DFT results

Zn2SeTe in P-4m2
functional: PBEsol
unit-cell parameter a: 4.147 Å
length of lattice vector c: 5.843 Å

Sn2Si7Ge in Cm
functional: r2SCAN
directional harmonic mean hole mass ⟨1/m_h*⟩⁻¹: 0.173 m0
ΔH_mix relative to SnGe₄ (C2/m) and SnSi₄ (C2/m): 5.927 meV per atom

CuSn₃O₄ in I4mm
functional: LDA
magnetization M: 0.00 μB per atom

Pt₂GeSi(100) slab in Pmn2₁, film 7.2 angstroms in thickness
functional: LDA
mean nearest-neighbor separation: 2.390 Å
height difference between the highest and lowest nuclei in the film: 5.758 Å
minimum nearest-neighbour distance: 2.327 Å

SiO₂(010) slab in Pna2₁, film 14.3 angstroms in thickness
functional: PBE
mean nearest-neighbor separation: 1.608 Å
height difference between the highest and lowest nuclei in the film: 13.30 Å
minimum nearest-neighbour distance: 1.524 Å

Sn₂SiGe₅ in Ima2
functional: PBEsol
remark: doubtful: it includes the strain energy of another functional's geometry
formation energy: 0.08 eV per atom

Heusler ScCu₂In in Fm-3m, Pt incorporated on the Cu sublattice (PtCu), on 1 of 16 sublattice sites
functional: PBE
average DOS within approximately ±0.4 eV of the Fermi level: 0.384 states/eV per atom

2H-CdI₂
functional: PET-OMAD-S+D3(BJ) (machine-learned potential)
formation energy: -0.88 eV per atom
observed: formation enthalpy -203 kJ/mol (CdI2 type)

AgBiS2 in R-3m
functional: PET-OMat-S+D3(BJ) (machine-learned potential)
volume per atom: 28.0 Å^3/atom
observed: AgBiS2 (P-3m1): volume 22.79 Å³/atom (diffraction)

B4 ZnO(10-10) slab, film 5.6 angstroms in thickness
functional: HSE06@PBE
electron affinity χ: 4.33 eV
observed: electron affinity 4.6 eV (single crystal, (10-10) face, sputtered and annealed, extrapolated to time zero after annealing, ARUPS)

AuBiTe₄ in P2/m, neutral Te vacancy (VTe) (3-fold site), 24-atom simulation cell, with respect to the elemental phases
functional: SevenNet-0 (machine-learned potential)
defect formation energy: 0.34 eV

TaVC₂ in R-3m, Mo incorporated on the Ta sublattice (Mo_{Ta}), on 1 of 7 sublattice sites
functional: SevenNet-l3i5 (machine-learned potential)
energy of substitution: 1.35 eV

Sn₅Si₃ in P-43m
functional: SevenNet-l3i5 (machine-learned potential)
modulus of rigidity (Hill average): 20.53 GPa
Hill-averaged Young's modulus: 53.77 GPa
maximum zone-centre vibrational frequency of the computational cell: 303.4 cm-1
enthalpy of mixing ΔH_mix with respect to pure Fd-3m silicon and Fd-3m tin: 141.2 meV per atom

orthorhombic FeS₂, Rh incorporated on the Fe sublattice (RhFe), on 1 of 8 sublattice sites
functional: LDA
theoretical largest energy gap near the Fermi level: 0.688 eV
theoretical energy separation between the highest filled and lowest empty states: 0.000 eV

WC-type NbN(11-20) slab, film 7.3 angstroms in thickness
functional: LDA
surface energy: 3.39 J m⁻²

wurtzite GaP(10-10) slab in P6₃mc, film 13.4 angstroms in thickness
functional: HSE06@PBE
E_vac − E_VBM: 5.67 eV
observed: GaP (F-43m): ionisation energy 6.01 eV

Ba₂ZrTiO₆ in Fm-3m, neutral Zr vacancy (VZr), 40 atoms per supercell
functional: PBEsol
remark: doubtful: the moment doesn't fit the electron count, so bands are partly filled on this k-mesh
total magnetic moment per cell: 3.333 μ_B
maximum site-projected spin moment: 0.330 μ_B

MgZn₇O₈ in Amm2, Al incorporated on the Zn sublattice (AlZn) (site 3 of 4), on 1 of 14 sublattice sites
functional: r2SCAN+D3(BJ)-ATM
theoretical largest energy gap near the Fermi level: 1.434 eV
theoretical energy separation between the highest filled and lowest empty states: 0.000 eV

GeSe₂, (110) thin film, approximately 7 Å thick
functional: LDA
workfunction: 4.81 eV

CdHgBr₄ in C2/m, 2D sheet, 1-layer-thick film
functional: PBE+D3(BJ)
electron band mass: 0.47 m0

BaCl₂, (110) thin film, thickness ≈ 10 Å, Ca substituted for the outermost Ba
functional: PBE
E_vac − E_VBM: 6.56 eV

Ru in Fm-3m, (111) surface, 13.0 Å film
functional: EAM (force field)
surface energy: 2.67 J m⁻²

TiPt₂PdSi₄ in Pm
functional: LDA
average DOS within approximately ±0.4 eV of the Fermi level: 0.503 states/eV per atom

Hf₂GeSi₃N₈ in Cm
functional: PBE
remark: doubtful
directional harmonic mean hole mass ⟨1/m_h*⟩⁻¹: 0.857 m0

Ti₃CN₂ in P-3m1, Zr incorporated on the Ti sublattice (ZrTi) (next to 6 N), on 1 of 12 sublattice sites
functional: r2SCAN
average DOS within approximately ±0.4 eV of the Fermi level: 0.357 states/eV per atom

VSn2SSe5 in Cm, sheet, 2 layers
functional: PBE+D3(BJ)
average DOS within approximately ±0.2 eV of the Fermi level: 0.289 states/eV per atom

Cd₂ZnSTe₂(010) slab in Cm, film 4.4 angstroms in thickness
functional: LDA
remark: doubtful: it includes the strain energy of another functional's geometry
surface energy: 0.33 J m⁻²

ScSb₃Te₆, 2D sheet
functional: PBEsol
E_vac − E_VBM: 5.12 eV

BaCaSr2Zr4O12 in Imm2
functional: PBEsol
directional harmonic mean hole mass ⟨1/m_h*⟩⁻¹: 1.726 m0

In₂GaAlN₄ in Pm
functional: LDA
volume per atom: 12.9 Å^3/atom

Sn₂AsI(11-20) slab in R-3m, film 6.4 angstroms in thickness
functional: RPBE
workfunction: 4.01 eV

SnGe2 in Imm2, (010) surface, 12.8 Å film, hydrogen-capped
functional: PBE+D3
excess energy per unit surface area vs. the bulk and free H₂ molecules: 0.546 J m⁻²